Calculated properties

compound  symmetry  system  functional  V/N [Å3/atom]  experimental value
La3AlS6  P3m1  -  PET-OMAD-S+D3(BJ) (machine-learned potential)  22.7  -
MgGa2SiN4  I-42m  ε_biax = +3% in the (001) plane  DFT-PBEsol  11.2  -
chalcopyrite LiInS2  I-42d  -  DFT-r2SCAN  22.8  LiInS2 (Pna21): volume = 22.43 Å³/atom (diffraction)
CaS  P63/mmc  -  DFT-r2SCAN  23.5  CaS (Fm-3m): volume = 23.03 Å³/atom (diffraction)